compound	symmetry	case	experimental value	method	result
tetragonal HfInNbTi	P4mm	-	-	MACE-MPA-0 (machine-learned potential)	C44 63.78 GPa; νH 0.327; speed of sound (longitudinal, polycrystalline) 4.264 km s⁻¹; shear sound speed (polycrystalline) 2.160 km s⁻¹; Debye temperature from elastic wave velocities 266.2 K
hcp Mg	P63/mmc	-3.6% [11-20] uniaxial strain, lateral dimensions fixed	unstrained Mg (P63/mmc): band gap 0 eV (a metal, no gap)	r²SCAN	theoretical energy gap 0.0 eV
rhombohedral ordered Hg0.4Zn0.6S0.4Te0.6	R3m	ε_biax = -0.5% in the (10-10) plane	-	GGA-PBEsol	E_strained − E_unstrained 0.295 meV/atom; mean in-plane normal stress in the tension-positive convention -0.383 GPa
tetragonal ordered SnS0.2Se0.4Te0.4	I4mm	-	-	HSE	cell volume per atom 29 A^3/atom